Calculated properties

Crystal  Symmetry  Case  experiment  Theory  Remark  Result
Rb2Cu2STe  Amm2  -  -  HSE06  -  energy of formation -0.79 eV/atom
MnRhAsO  Pmmn  spins up-down-up-down  -  HSE06  -  net moment 0.00 μB/atom
Nb2MoWSe10  P-4m2  -  -  mBEEF  -  density of states within about 0.4 eV of the Fermi level 0.433 states/eV per atom
TaRh3Co3Al  Amm2  [001], [010] shear strain component = +0.75%  -  HSE06  -  density of states within about 0.2 eV of the Fermi level 0.482 states/eV per atom; energy relative to the unstrained cell 0.283 meV/atom; shear stress 0.935 GPa
SnHg2STe2  C2/m  -  -  MS0  -  calculated band gap 0.00 eV
Hf3Co2Cu2  I4/mmm  at p = 3 GPa  -  r²SCAN  doubtful: two programs disagree under PBEsol  largest spin moment on one atom 1.362 μB
MnCoZn2  I4/mmm  at p = 6 GPa  -  PBEsol  doubtful  magnetocrystalline anisotropy (positive for an easy axis) 0.091 meV/atom; magnetocrystalline anisotropy per volume (positive for an easy axis) 1.242 MJ/m³
HfTa2W8  C2/m  -  -  PBEsol  -  bulk modulus 273 GPa
Si2H2Cl4  P21/c  -  -  LDA  -  calculated band gap 4.09 eV
ScBi3Sb2S9  P3m1  -  -  HSE06+D3  -  calculated band gap 1.03 eV
Ta4V2MnFe  P4/mmm  -  -  SevenNet-0 (machine-learned potential)  -  volume 14.9 Å³/atom
CuAu-ordered InGaP2  P-4m2  -2.4% biaxial strain in the (001) plane  unstrained Ga0.5In0.5P (alloy, F-43m): band gap 1.85 eV (direct)  PBE0@PBE  -  calculated smallest direct gap 2.539 eV
P3Cl14Br  I4/m  -2% uniaxial strain along [110]  -  r²SCAN  doubtful  hole mass (harmonic mean over directions) 4.747 m_e
Cs2InCrBr6  Fm-3m  -  -  r²SCAN  not the ground state  hole mass (harmonic mean over directions) 0.174 m_e; largest spin moment on one atom 3.038 μB
scandium(III) telluride  Fddd  at p = 0.5 GPa  Sc2Te3 (Fddd): a = 8.222, b = 11.629, c = 24.608 Å (298 K, diffraction, on the paper's own axes); Sc2Te3 (hexagonal) at ambient pressure: density 5.29 g/cm³ (298 K)  HSE06  -  lattice constant a 8.264 Å; lattice constant b 11.66 Å; lattice constant c 24.68 Å; density 5.279 g/cm³; mean distance to the nearest neighbour 2.899 Å; shortest distance from Sc to its first shell of neighbours 2.895 Å
Ru2CoNiAl4  P4mm  -  -  PBEsol+DMFT  -  largest lasting moment of a d shell in the paramagnet 0.169 μB; largest instantaneous moment of a d shell 1.368 μB; mass enhancement of the quasiparticles 1.221
Al5Cd  Pmma  lattice fixed to that of Al5Zn  -  rev-vdW-DF2  -  calculated band gap 0.00 eV
MgNb3Ir2NiIn2  Amm2  -  -  HSE12s  -  density of states within about 0.2 eV of the Fermi level 0.355 states/eV per atom
HfZrC2  P3m1  -  -  r²SCAN  -  density of states within about 0.4 eV of the Fermi level 0.162 states/eV per atom; energy relative to the P63/mmc order 13.14 meV/atom
MgZn7O8  Cm  +1.6% biaxial strain in (100), no Poisson relaxation  -  r²SCAN  -  hole mass (harmonic mean over directions) 0.693 m_e; energy relative to the unstrained cell 5.949 meV/atom; mean in-plane stress, positive in tension 4.926 GPa
Mg6RhPt5  Cmmm  -3% [010] uniaxial strain  -  PBEsol  -  density of states within about 0.4 eV of the Fermi level 0.279 states/eV per atom; energy relative to the unstrained cell 3.271 meV/atom; uniaxial stress, positive in tension -2.685 GPa
AuNCO  Cmcm  at 8 GPa  -  HSE06+D3  -  volume 12.9 Å³/atom
Ca2BiI  R-3m  -  -  PBEsol  -  volume 34.4 Å³/atom
FeB-type MnB  Pnma  -0.75% biaxial strain in the (010) plane  unstrained MnB (Pnma): band gap 0 eV (a metal, no gap)  LDA  -  calculated band gap 0.00 eV